Computed values

TASK predicts that diarsenic tritelluride (As₂Te₃) (space group R3̄c) has an average DOS within approximately ±0.2 eV of the Fermi level of 0.070 states/eV per atom. r2SCAN+rVV10 gives CaBr2 (space group R-3m) a mh* (harmonic average over directions) of 0.969 m₀. PET-OMat-S (machine-learned potential) gives Al₅CoMn₄ (space group P4/mmm) (ε_biax = +1% in the (001) plane) a volume of 13.0 Å³ per atom. r2SCAN+D4 gives Ag₂GaInO₄ (space group P3̄m1) a formation energy per atom of -1.35 eV atom⁻¹. OFR2 predicts that Al₄Fe₅Pb (space group P4/mmm) (remark: doubtful: it includes the strain energy of another functional's geometry) has a formation energy per atom of -0.04 eV atom⁻¹. r2SCAN meta-GGA gives Br₅ClHfK₂ (space group I4mm) (remark: doubtful) a mh* (harmonic average over directions) of 1.104 m₀. PET-MAD-S 1.6 (machine-learned potential) gives F₆LiPbRb (space group P312) a shear modulus (VRH average) of 12.07 GPa, an E_VRH of 31.42 GPa, a C11 of 46.00 GPa, a C12 of 20.71 GPa, a C13 of 16.46 GPa and a C33 of 39.83 GPa. r2SCANh+SOC gives cubic antiperovskite Ba₃OSn (ε_biax = -3% in the (001) plane) a volume of 31.2 Å³ per atom. Experimentally, unstrained Ba3OSn (Pm-3m) has a volume of 32.34 Å³/atom (diffraction). r2SCAN meta-GGA gives lead cobalt tungstate (Pb₂CoWO₆) (space group C2/m) a volume of 12.6 Å³ per atom. r2SCAN meta-GGA gives BeMg₂SeTe₂ (space group Cm) a mh* (harmonic average over directions) of 0.507 m₀, a shear modulus (VRH average) of 16.20 GPa, an E_VRH of 43.41 GPa, a Poisson's ratio νH in the Hill approximation of 0.340 and a speed of sound (longitudinal, polycrystalline) of 4.123 km s⁻¹. r2SCAN meta-GGA predicts that H4Hg2N2BrCl (space group Pmm2) (+1.2% biaxial strain in the (001) plane) has a volume of 16.3 Å³ per atom. HSE06 hybrid DFT gives InMnNZn₂ (space group P4/mmm) a computed VBM–CBM gap of 0.00 eV. r2SCAN meta-GGA predicts that Al₄MgPt₅ (space group P4/mmm) has a formation energy per atom of -1.01 eV atom⁻¹. DFT (PBEsol) predicts that Al₃Mn₂Pt (space group Pmmm) (spin spiral with a rotation angle of 90°) has a magnetization M of 0.00 μ_B/atom. r2SCAN meta-GGA predicts that BaCsI₃ (space group Cmcm) has a me* of 0.71 m₀. HSE06+D3 predicts that C₈H₆Se₂ (space group P2₁/c) has a computed VBM–CBM gap of 3.25 eV. HSE06 hybrid DFT predicts that PbTaNbO6 (space group P-1) (P-1 order with 33% unlike pairs) has a computed VBM–CBM gap of 4.03 eV. WC gives Al₈As₄GaInP₆ (space group Pm) (under biaxial strain of +1.5% in the (001) plane, other dimensions fixed) a mh* (harmonic average over directions) of 0.283 m₀. WC gives Bi₂ZnZr₆ (space group P6̄2m) an average DOS within approximately ±0.2 eV of the Fermi level of 0.578 states/eV per atom. DFT (PBEsol) gives Lu6Se5 (space group C2/m) (+0.8% biaxial strain in the (001) plane) a volume of 22.6 Å³ per atom. HSE06 hybrid DFT gives MoNi₃ (space group Pmmn) (ε_biax = +2.4% in the (001) plane) a computed VBM–CBM gap of 0.00 eV. HSE06 hybrid DFT predicts that AgCl₄K₂Rb (space group P2/m) has a threshold energy for strong absorption (10 per micrometer) of 6.302 eV, a reflectivity at 589 nm of 5.296 %, an index of refraction at 589 nm of 1.598, an extinction coefficient at 589 nm of 0.000, an index of refraction at 193 nm of 1.931 and an extinction coefficient at 193 nm of 0.194. AM05 predicts that TiAg2Al (space group Fm-3m) has an average DOS within approximately ±0.2 eV of the Fermi level of 0.547 states/eV per atom, a Fermi-surface average of vF of 4.123 10⁵ m/s, a shear modulus (VRH average) of 39.77 GPa, an E_VRH of 108.3 GPa, a C11 of 144.7 GPa and a C12 of 124.3 GPa. DFT (PBEsol) predicts that Al₄MnPt₂ (space group R3̄m) has an average DOS within approximately ±0.2 eV of the Fermi level of 0.674 states/eV per atom, a spin polarisation near the Fermi level of -76.01 %, a largest local magnetic moment (spin contribution) of 2.075 μ_B and an orbital moment m_orb of the most strongly magnetic element of 0.062 μ_B. r2SCAN+SOC gives P₂ScTi₃ (space group I4mm) a formation energy per atom of -1.18 eV atom⁻¹. r2SCAN meta-GGA predicts that Co₃FePt (space group P2₁/m) (external pressure of 12 GPa) (remark: doubtful) has a spin polarisation near the Fermi level of -56.91 %. optB88-vdW gives AlBr₅Cd (space group Immm) (remark: without LO-TO splitting) a highest phonon wavenumber at q = 0 (without LO–TO splitting) of 294 1/cm. DFT (PBEsol) gives In₃Ru (space group P4₂/mnm) (-1.6% [100] uniaxial strain) a ΔE vs. the undeformed cell of 2.218 meV atom⁻¹ and a tension-positive uniaxial stress of -1.956 GPa. DFT (PBEsol) gives Na₂PbS₄Zn₂ (space group C2/m) a formation energy per atom of -0.79 eV atom⁻¹. DFT (PBEsol) predicts that As₃Cd₂PSi₂ (space group Cm) (P1 configuration, 50% heteroatomic pairs) has a volume of 23.3 Å³ per atom. GAM gives Hf₄N (space group Cmce) (remark: doubtful: it includes the strain energy of another functional's geometry) a formation energy per atom of -0.51 eV atom⁻¹. SevenNet-l3i5 (machine-learned potential) gives NaCl-type mercury(II) selenide a formation energy per atom of -0.05 eV atom⁻¹. In experiments on HgSe (F-43m), the formation enthalpy is -43.3 kJ/mol.